First-principles data

- Ag2ZnSnS4 (I-42m): HSEsol theoretical band gap 1.25 eV
- monoclinic Cs2Rb2Li2BiSb (Pm): r2SCANh theoretical band gap 1.50 eV
- IrPt2Al3 (Cmmm): HSE06 theoretical band gap 0.00 eV
- InGaS3 (Cmc21), -1.5% biaxial strain in the (010) plane: LDA theoretical band gap 1.71 eV; vs experiment: unstrained InGaS3 (P61): band gap = 2.73 eV (imaging spectroscopic ellipsometry)